First-principles data

compound	space group	system	theory	remark	result	experimental value
ordered Ge0.125Si0.875	Cm	-	PET-MAD-S 1.6 (machine-learned potential)	-	lowest optical phonon at the zone centre (negative if imaginary) 102.6 cm⁻¹	-
PtSn4 intermetallic	Ccce	+1.5% biaxial strain in the (001) plane, other dimensions held	rev-vdW-DF2	-	density of states within about 0.2 eV of the Fermi level 0.367 states/eV per atom; mean in-plane stress, positive in tension 2.057 GPa	-
Cd1 Li2 S4 Si1	I-4	-3% uniaxial strain along [001], other dimensions held	HSE06@PBE	-	computed band gap 4.29 eV	unstrained Cd1 Li2 S4 Si1 (Pmn21): band gap = 3.76 eV
InGaSe2	-	sheet, +1.6% uniaxial strain in its plane, at right angles to a shortest lattice vector	DFT (LDA)	doubtful	electron affinity 4.90 eV	-
ordered Ge0.25Si0.75O2	C2	-	WC	-	hole mass (harmonic mean over directions) 2.315 m_e	-
HfZr2Ti3N6	C2/m	-0.5% biaxial strain in the (001) plane	PET-OMat-S (machine-learned potential)	-	volume 10.9 Å³ per atom	-
rock-salt MnTe	Fm-3m	-	MACE-MPA-0 (machine-learned potential)	not the ground state	volume 24.2 Å³ per atom	volume = 26.73 Å³/atom (diffraction)
strontium nickel oxide (Sr2Ni2O5)	Pbam	-	PBE+U	-	computed gap between filled and empty bands at the mesh's k-points, which can be wider than the band gap (0 if under 0.1 eV) 0.00 eV	-
titanium niobium nitride (TiNb2N3)	I4/mmm	-	MACE-MPA-0 (machine-learned potential)	-	formation energy -1.24 eV per atom	-
ordered Ge1.5Si1.5N4	C2	+3% biaxial strain in the (001) plane	DFT-PBE	doubtful	hole mass (harmonic mean over directions) 1.385 m_e	-
cesium lead oxide (Cs2PbO3)	Cmcm	-	hybrid DFT (HSE06)	-	computed smallest direct gap 2.948 eV	-
ordered CdS0.6Se0.4	I-4m2	-	DFT-PBEsol	-	elastic constant C13 51.20 GPa; elastic constant C33 69.13 GPa; elastic constant C44 24.24 GPa; Poisson's ratio (Hill average) 0.368; longitudinal speed of sound in a polycrystal 3.911 km/s; transverse speed of sound in a polycrystal 1.787 km/s	-